DFT results

Crystal, Space group, System, experiment, Method, Remark, Result
Ta₃Co₃Ge₂Si, "P6̄, #174", -, -, PBE, -, average volume per atom 13.9 Å^3/atom
GaP, "I4̄m2, #119", -, GaP (F-43m): volume 20.24 Å³/atom (diffraction), PBE, -, average volume per atom 16.7 Å^3/atom
δ′-NbN, P63/mmc, -1% biaxial strain in the (0001) plane, unstrained NbN (P63/mmc): volume 10.55 Å³/atom (diffraction), PBEsol, -, average volume per atom 10.3 Å^3/atom
GaAlPSb, "Pmm2, #25", -, -, PBEsol, -, formation energy per atom -0.23 eV/atom
WS2, -, "sheet, +0.75% biaxial strain in its plane", -, revPBE, -, VBM depth below vacuum 5.47 eV
La2RuVO6, P4/mmm, at 5 GPa, -, WC, doubtful, density of states N(E) averaged over approximately EF ± 0.2 eV 0.498 states/eV per atom; highest spin magnetic moment among all atomic sites 1.203 μB
Al₃B₃N₅P, "Amm2, #38", -, -, PET-OMAD-S (machine-learned potential), -, lowest optical phonon frequency at Γ (imaginary shown as negative) -289.8 cm-1
LaZn, "Pm3̄m, #221", -, -, WC, -, density of states N(E) averaged over approximately EF ± 0.2 eV 1.004 states/eV per atom; average vF 4.431 10⁵ m/s
CdMg₂O₃, "Cm, #8", -, -, PBE, -, calculated E_gap 1.37 eV
Sn₂GeSi₃N₈, "Pm, #6", -, -, PBE, doubtful, hole effective mass mh* harmonically averaged over directions 1.607 m₀
K2Na3Ag3Se4, Cm, -2% biaxial strain in the (001) plane, -, PBE, -, distance from Se to its farthest first-shell neighbor 2.864 Å; ε⊥ (normal to the (001) plane) 1.496 %
ordered Ge₀.₈₇₅Si₀.₁₂₅, "Pmm2, #25", +3% biaxial strain parallel to (100), -, Tersoff (force field), -, average volume per atom 23.3 Å^3/atom
ordered ZnSe₀.₅Te₀.₅, "R3m, #160", -, -, r2SCAN, -, formation energy per atom -0.68 eV/atom
Y₄GaN₅, "R3̄m, #166", -, -, LDA, -, calculated minimum vertical band gap 1.009 eV
Sr₂InMnGe₂, "Pnma, #62", -, -, PBE, -, formation energy per atom -0.34 eV/atom
Hf₅C₄N, "R3̄m, #166", -, -, r2SCAN+rVV10, -, density of states N(E) averaged over approximately EF ± 0.2 eV 0.136 states/eV per atom
SrZrO3, P4mm, -, -, GW (G0W0@PBEsol), -, calculated E_gap 5.17 eV
CdTe, -, -, electronic permittivity 7.1, PBE, doubtful, "relative permittivity εr (electronic contribution, averaged over directions) 9.639"
Fe₇CoNi₆, "P4/mmm, #123", +2.4% axial strain in the [001] direction, -, PBEsol, -, calculated E_gap 0.00 eV
rutile VO₂, "P4₂/mnm, #136", "uniaxial ε_[100] = +3%, ε⊥ = 0", -, LDA, -, density of states N(E) averaged over approximately EF ± 0.2 eV 0.688 states/eV per atom; spin polarization near the Fermi level 47.78 %; highest spin magnetic moment among all atomic sites 0.856 μB
TlYTe₂, "I4/mcm, #140", -, -, PET-OMAD-S (machine-learned potential), without LO-TO splitting, highest-frequency Γ mode without LO–TO splitting 188 cm-1
HfTiTaN₃, "P3̄m1, #164", -1.5% biaxial strain parallel to (0001), -, LDA, -, average volume per atom 10.0 Å^3/atom
M'-LuTaO₄, -, +0.5% axial strain in the [010] direction, -, PBEsol, -, calculated minimum vertical band gap 4.336 eV
ZrSiC2, P3m1, -, -, PET-MAD-S 1.6 (machine-learned potential), doubtful: the cell is unstable against strain in DFT, incompressibility 165 GPa
Tl₄O₃, -, sheet, -, LDA, -, electron affinity 3.90 eV
antifluorite Na₂Se, -, "+2% biaxial strain in (110), no Poisson relaxation", -, PET-OMat-S (machine-learned potential), -, energy relative to the unstrained structure 3.994 meV per atom; half-trace of the in-plane stress tensor (compression negative) 1.078 GPa
L12 TiAl₃, -, -, "TiAl3 (phase not stated): band gap 0 eV (metallic, no gap)", r2SCAN, -, calculated E_gap 0.00 eV
Ga₃Al₂B₃N₈, "Pmm2, #25", -, -, PBE+D3(BJ), -, me* 0.39 m₀
CaMgPI, "R3m, #160", -, -, PBE, -, formation energy per atom -1.17 eV/atom
La₂RuInO₆, "I4/m, #87", -, -, PBE, -, density of states N(E) averaged over approximately EF ± 0.2 eV 0.549 states/eV per atom; spin polarization near the Fermi level -99.05 %; highest spin magnetic moment among all atomic sites 0.750 μB
Cs₂PbGeO₄, "C2, #5", -, -, SevenNet-0+D3(BJ) (machine-learned potential), -, average volume per atom 24.0 Å^3/atom
InS, "R3m, #160", -, InS (Pnnm): volume 23.29 Å³/atom (diffraction), PBE+D3(BJ), -, average volume per atom 26.2 Å^3/atom